Computed values

Within r2SCAN, RbNb<sub>2</sub>MoRe<sub>3</sub>Te<sub>6</sub> in No. 6 is found to have a ΔH<sub>f</sub> of -0.5 eV/atom. K<sub>2</sub>Pd<sub>3</sub>Se<sub>4</sub> in No. 69 (without spin polarization) was studied in r2SCAN+rVV10, where its ΔH<sub>f</sub> equals -0.8 eV/atom. CaAg<sub>3</sub>Ga<sub>2</sub> in No. 74 was studied in r2SCAN, where its ΔH<sub>f</sub> equals -0.2 eV/atom. Within r2SCAN+rVV10, AsI3 in R-3 is found to have a ΔH<sub>f</sub> of -0.2 eV/atom. In the lab, it shows a formation enthalpy of -58.2 kJ/mol (D0_5, trigonal, 298 K). Within r2SCAN+U, LuFe<sub>4</sub>Hf<sub>3</sub>O<sub>12</sub> in No. 1 is found to have a ΔH<sub>f</sub> of -2.8 eV/atom. Within r2SCAN, Li<sub>7</sub>Rh<sub>5</sub>Ir<sub>2</sub>B<sub>4</sub> in No. 65 is found to have a ΔH<sub>f</sub> of -0.4 eV/atom. Within PBE, Li3In2 in R-3m is found to have a ΔH<sub>f</sub> of -0.3 eV/atom. Experiment gives it a formation enthalpy of -130.5 kJ/mol (298 K, solution calorimetry in liquid tin). Within r2SCAN, LiV<sub>2</sub>F<sub>6</sub> in No. 163 is found to have a ΔH<sub>f</sub> of -3.2 eV/atom.